PBE run on tetragonal Y3Al2 [#136], -1.2% uniaxial strain along [001] finished: ⟨ε_⊥⟩ = 0.339 %
PBE0@PBE run on demicheleite-(Cl) (BiSCl), +1.5% biaxial strain in the (001) plane finished: theoretical energy band gap = 3.05 eV; vs experiment: unstrained BiSCl (Pnma): band gap = 1.9 eV (powder)
HSE06 run on Ba2HfO4 [I4/mmm] finished: theoretical energy band gap = 4.87 eV
GFN1-xTB (tight binding) run on rhombohedral Ag2I3 [#167] finished: density of states within about 0.2 eV of the Fermi energy = 1.035 states/eV per atom, C11 = 60.50 GPa, C12 = 51.19 GPa, C13 = 44.39 GPa, C33 = 57.52 GPa, C44 = -11.85 GPa
PBE run on orthorhombic CoPtPdNi [#65], +0.5% uniaxial strain along [001] finished: theoretical energy band gap = 0.00 eV
r2SCAN+rVV10 run on trigonal Pb4SiC3 [#156], at 2 GPa finished: density of states within about 0.2 eV of the Fermi energy = 0.281 states/eV per atom
PBE run on monoclinic Ba3Cd2As4 [#12] finished: minimum distance from Ba to its nearest neighbors = 3.308 Å, longest Ba–X distance (X = first-shell neighbor) = 4.063 Å
GFN1-xTB (tight binding) run on trigonal GeSi5 [#156] finished: CBM effective mass = 0.32 m0
BLYP run on WC-type MoP finished: density of states within about 0.2 eV of the Fermi energy = 0.455 states/eV per atom, average Fermi velocity = 5.423 10⁵ m/s
HSE06@PBE run on monoclinic Sr2PbSnO6 [#12], +4.5% biaxial strain in the (001) plane finished: theoretical E_g (direct) = 1.516 eV
rSCAN run on trigonal La2O2S [#164], on the lattice of Ho2O2S finished: theoretical E_g (direct) = 3.688 eV
PBEsol run on zinc-blende MnN finished: atomic volume = 9.3 Å³ per atom
B3LYP run on rhombohedral ScAlO3 [#161], at 2 GPa finished: theoretical energy band gap = 6.90 eV
AM05 run on AgAu3O2 [R-3m] finished: theoretical E_g (direct) = 1.026 eV
PBE run on monoclinic FeCoNi2 [#12] finished: atomic volume = 11.1 Å³ per atom
MACE-MPA-0+D3(BJ) (machine-learned potential) run on Sn2S3Se [P3m1] finished: atomic volume = 23.3 Å³ per atom
r2SCAN run on orthorhombic LaV2PbO6 [#65] finished: largest local magnetic moment (spin contribution) = 1.390 Bohr magnetons
TPSS run on CuIn5Se8 [F-43m] (remark: doubtful: it includes the strain energy of another functional's geometry) finished: formation enthalpy = -0.49 eV/atom
Stillinger-Weber (force field) run on trigonal ordered Cd0.5Zn0.5Te [#156] finished: atomic volume = 31.0 Å³ per atom
revTPSS run on orthorhombic CdHgZnSe3 [#44] finished: CBM effective mass = 0.04 m0
PBEsol run on SrAuMnAs2 [I-4m2], +5.4% shear strain between [001] and [100] finished: average nearest-neighbor distance = 2.693 Å, minimum distance from Mn to its nearest neighbors = 2.543 Å, longest Mn–X distance (X = first-shell neighbor) = 2.620 Å
PBEsol run on cubic VS2 [#205] finished: density = 4.025 g/cm^3, average nearest-neighbor distance = 2.370 Å, a-axis length = 5.748 Å, shortest V nearest-neighbor distance = 2.370 Å
PBEsol run on zinc-blende CdO, -2% biaxial strain in the (110) plane (remark: without LO-TO splitting) finished: ω_max(Γ) = 361 cm-1; vs experiment: unstrained CdO (rocksalt, Fm-3m): highest zone-centre phonon = 262 cm⁻¹ (infrared measurements)
PBE run on trigonal Cd2HgS2Se [#156], +1.6% biaxial strain in the (0001) plane, other dimensions held (remark: doubtful: the gap is so narrow that the bands may be crossed or inverted) finished: theoretical E_g (direct) = 0.132 eV
PBEsol run on CoPtSi2 [P4/mmm] (remark: doubtful) finished: lattice parameter c = 6.184 Å
PBEsol run on WAl2B2 [Imm2] finished: atomic volume = 12.4 Å³ per atom
LDA run on alpha-quartz GeO2 finished: density = 4.476 g/cm^3, average nearest-neighbor distance = 1.741 Å, a-axis length = 4.889 Å, lattice parameter c = 5.626 Å, average nearest-neighbor distance at the 4-coordinate Ge site = 1.745 Å; vs experiment: density = 4.228 g/cm³ (α-quartz type, 298 K), a = 4.987, c = 5.652 Å (α-quartz type, 299 K)
PBE run on cubic Co3RhAl4 [#229], -2.25% biaxial strain in the (110) plane, other dimensions held finished: density of states within about 0.2 eV of the Fermi energy = 0.378 states/eV per atom, half-trace of the in-plane stress tensor (compression negative) = -11.38 GPa
PBE run on KSrVO4 [Pnma], +3% biaxial strain in the (100) plane finished: longest Sr–X distance (X = first-shell neighbor) = 2.768 Å, perpendicular strain ε_⊥ along the (100) normal = -1.494 %
MACE-MPA-0 (machine-learned potential) run on monoclinic Rb6ClBr5 [#12], +1% biaxial strain in the (100) plane, other dimensions held finished: strain energy = 0.877 meV per atom, half-trace of the in-plane stress tensor (compression negative) = 0.380 GPa
SevenNet-0 (machine-learned potential) run on tetragonal NaCa2LaTi4O12 [#111] finished: wavenumber of the lowest-lying optical phonon at the Brillouin zone centre (negative if imaginary) = -122.9 cm-1
r2SCAN run on ScIn2GaO6 [R3] finished: CBM effective mass = 0.30 m0